DFT results

formula	space group	case	theory	remark	result	experimental value
NbAs	I41md	-	MACE-MPA-0 (machine-learned potential)	-	volume 17.5 Å³/atom	volume 17.39 Å³/atom (diffraction)
Al₉Co₂Eu	P6/mmm	-	PBE	doubtful	N(E) within ~0.4 eV of EF 0.493 states/eV per atom; spin polarization P close to the Fermi level 55.42 %	-
gamma-CuTi(100)	P4/nmm	slab thickness = 7.7 Å	WC	-	density of states at the Fermi level 0.970 states/eV per atom	-
S₈TaW₃	Pmm2	neutral vacant W site (Va_W) (site 2 of 3), simulation box of 24 atoms	PBE+D3(BJ)	-	N(E) within ~0.4 eV of EF 0.543 states/eV per atom	-
cubic mercury telluride	F4̄3m	-	SCAN	-	calculated bandgap energy 0.00 eV	band gap 0.0 eV (zincblende, 298 K, zero-gap, direct)
orthorhombic germanium monosulfide	-	nanosheet, 2-layer-thick film	rev-vdW-DF2	-	mean NN distance 2.434 Å; thickness between the outermost atoms 7.905 Å; mean interlayer spacing ⟨d⟩ 5.290 Å	-
tetragonal lanthanum oxychloride	-	-	r2SCAN	-	a-axis lattice constant 4.119 Å; c-axis length 6.949 Å; crystal density 5.364 g/cc; mean NN distance 2.652 Å; minimum atomic pair distance r_min 2.389 Å	a = 4.119, c = 6.883 Å, density 5.41 g/cm³ (PbFCl type, X-ray density from lattice constants, X-ray diffraction)
CoNiSi4	Pmmn	neutral Co-on-Ni antisite, 24-atom cell	PBEsol	-	average outward movement of the atoms coordinating the defect site -0.022 Å; greatest distance moved by any host atom 0.025 Å	-
F₆GeKRb(112̄0)	P3m1	slab thickness = 5.9 Å	HSE06@PBE	-	calculated smallest direct gap 7.662 eV	-
β-quartz-type beryllium fluoride(101̄1)	-	slab thickness = 13.3 Å	PBE+D3(BJ)	doubtful: it includes the strain energy of another functional's geometry	surface energy γ 0.66 J m-2	-
4H-Ag	P63/mmc	-	RPBE	-	N(E) within ~0.2 eV of EF 0.268 states/eV per atom; Fermi-surface average of vF 13.82 10⁵ m/s	-
CdHgSTe(112̄0)	R3m	slab thickness = 8.9 Å	HSE06+D3(BJ)-ATM	-	calculated smallest direct gap 1.707 eV	-
O₄SiSn	Cmmm	neutral vacant O site (Va_O) (next to 1 Si and 2 Sn), in-plane biaxial strain of +2%, (001)-oriented ({001} in the tetragonal setting), supercell size 24 atoms	HSE06	-	calculated widest DOS gap near the Fermi level EF 3.385 eV; calculated energy of the lowest unoccupied state relative to the highest occupied state 3.385 eV	-
In₂N₅Y₃(112̄0)	R3̄m	slab thickness = 6.9 Å	PET-OMat-S (machine-learned potential)	-	surface energy γ 1.70 J m-2	-
wurtzite indium nitride	-	Mg on the In site (Mg_In), 1 of 18 replaced	r2SCAN	-	calculated widest DOS gap near the Fermi level EF 0.264 eV; calculated energy of the lowest unoccupied state relative to the highest occupied state 0.000 eV	undoped InN (P63mc): band gap 0.7 eV (approximate)
Fe2NiAl3	P-3m1	-	PBEsol	-	directionally averaged resistivity–mean free path product 12.74 10⁻¹⁶ Ω m²; ρλ figure of merit for basal-plane transport 12.19 10⁻¹⁶ Ω m²; ρ × λ parallel to the c axis 14.02 10⁻¹⁶ Ω m²; mixing enthalpy with respect to Pm3̄m FeAl and Pm3̄m NiAl -22.53 meV per atom; Poisson's ratio from the Hill-averaged bulk and shear moduli 0.228; longitudinal sound speed in the polycrystalline material 7.650 km/s	-
cubic ClCsO₄(001)	-	slab thickness = 12.1 Å	LDA	-	E_vac − E_CBM 1.85 eV	-
FeMnNi(112̄0)	P3m1	slab thickness = 4.9 Å	LDA	doubtful	electron work function 4.47 eV	-
zinc-blende ZnS	F-43m	(110) surface, 11.4 Å film	PBEsol	-	surface energy γ 0.53 J m-2	-
Ge₂N₄Si	I4̄2d	C on the N site (C_N), 1 of 16 replaced	PBE+D3	-	net spin magnetic moment per cell 1 μB; largest local magnetic moment (spin contribution) 0.779 μB	-
orthorhombic stannous fluoride(001)	-	slab thickness = 8.2 Å	PBEsol	-	mean NN distance 2.073 Å; film thickness measured between the outermost atomic centers 6.989 Å; minimum atomic pair distance r_min 2.071 Å	-
In₂PSb(112̄0)	P3m1	slab thickness = 4.4 Å	HSE06+D3(BJ)	-	calculated smallest direct gap 2.285 eV	-
silver indium telluride chalcopyrite	-	-	SevenNet-l3i5+D3(BJ) (machine-learned potential)	-	bulk modulus K 39 GPa	bulk modulus 29.6 GPa (chalcopyrite)
purple plague (Al2Au)	Fm-3m	(111) surface, 10.4 Å film	MACE-MPA-0 (machine-learned potential)	-	surface energy γ 0.90 J m-2	-
Pt (platinum)	Fm3̄m	neutral lattice vacancy (Va_Pt), simulation box of 27 atoms	vdW-DF2	-	N(E) within ~0.4 eV of EF 1.469 states/eV per atom	-
MoTe₄W	P2₁/m	neutral vacant Te site (Va_Te) (site 2 of 4), 24-atom supercell, referenced to the pure elements	rVV10	-	energy of formation 1.86 eV	-
Al₃CoNi₂	P3̄m1	Au on the Ni site (Au_Ni), with 25% gold	optB88-vdW	-	N(E) within ~0.4 eV of EF 0.539 states/eV per atom	-
Al₂GaInN₄	Cm	-	PBE	-	average distance d_avg from In to the 4 nearest atoms 2.122 Å; average distance d_avg from Al to the 4 nearest atoms 1.932 Å	-
YScInN3	C2/m	-	r2SCAN	-	ΔEf -1.35 eV per atom	-
Al₆InN₁₂Sc₂Y₃	P31m	-	PBE	-	crystal density 4.085 g/cc; mean NN distance 1.977 Å; a-axis lattice constant 5.874 Å; c-axis length 10.90 Å; average distance d_avg from In to the 4 nearest atoms 2.142 Å; average distance d_avg from Sc to the 4 nearest atoms 2.082 Å	-
HfSi2	Fddd	(100) surface, 5.0 Å film	PBEsol	-	mean NN distance 2.505 Å; film thickness measured between the outermost atomic centers 3.619 Å; minimum atomic pair distance r_min 2.443 Å	-
Ge₃Si₅	R3m	Bi on the Ge site (Bi_Ge) (site 2 of 3), 1 of 12 replaced	PBEsol	-	substitutional energy 1.46 eV	-